triclinic ordered Ta0.5Nb1.5O5 (P1) was studied in HSE06, where its calculated widest gap near the Fermi level equals 3.823 eV and its calculated gap between filled and empty levels equals 3.823 eV.
Within HSE06, selenium on the bromine site (2-fold site) in orthorhombic TlPbBr3 (Cmcm) (1/18 substitution) is found to have a calculated widest gap near the Fermi level of 1.633 eV, a calculated gap between filled and empty levels of 1.431 eV and a net spin moment of the cell of 1 μB.
Within HSE06, a neutral tellurium antisite on the mercury site (next to 4 S) in orthorhombic ordered Cd0.6Hg0.4S0.8Te0.2 (Imm2) (30-atom supercell) is found to have a calculated widest gap near the Fermi level of 0.944 eV, a calculated gap between filled and empty levels of 0.944 eV, a net spin moment of the cell of 2 μB and a largest spin moment on one atom of 0.722 μB.
Within r²SCAN, triclinic Ag3AsO4 (P-1) is found to have a calculated widest gap near the Fermi level of 0.367 eV and a calculated gap between filled and empty levels of 0.367 eV. Experimentally, Ag3AsO4 (P-43n) has a band gap of 1.55 eV (powder, diffuse reflectance).
A neutral indium antisite on the aluminum site (site 2 of 2) in monoclinic ordered In0.375Ga0.375Al0.25P (Pm) (32-atom supercell) was studied in DSH, where its calculated widest gap near the Fermi level equals 2.029 eV and its calculated gap between filled and empty levels equals 2.029 eV.
Barium on the rubidium site in tetragonal RbK4CuO2Se (P4/mmm) (1/4 substitution) was studied in HSE06 (remark: doubtful), where its calculated widest gap near the Fermi level equals 2.030 eV and its net spin moment of the cell equals 1 μB.
Bromine on the selenium site in orthorhombic MoSSe (Pnnm) (1/8 substitution) was studied in LDA, where its calculated widest gap near the Fermi level equals 0.486 eV and its calculated gap between filled and empty levels equals 0.000 eV. In the lab, MoSSe (Janus 1H monolayer, P3m1) shows an optical gap of 1.75 eV (monolayer, 77 K, photoluminescence).
A neutral Zn vacancy (site 2 of 4) in CdZnSSe (R3m) (48-atom cell) was studied in HSE06 (remark: doubtful: the moment doesn't fit the electron count, so bands are partly filled on this k-mesh), where its calculated widest gap near the Fermi level equals 1.414 eV, its calculated gap between filled and empty levels equals 0.000 eV, its net spin moment of the cell equals 1 μB and its largest spin moment on one atom equals 0.438 μB. Experiment gives Cd0.5Zn0.5S0.5Se0.5 (wurtzite, P63mc) a band gap of 2.43 eV (film, 300 K, optical transmission).